Calculated properties

[MACE-MPA-0+D3(BJ) (machine-learned potential)] MgGeO₃ (R3̄c) (remark: without LO-TO splitting): ω_max(Γ) = 747 cm-1; vs expt.: MgGeO3 (R-3): highest zone-centre phonon 722 cm⁻¹ (powder, Raman and infrared spectroscopy)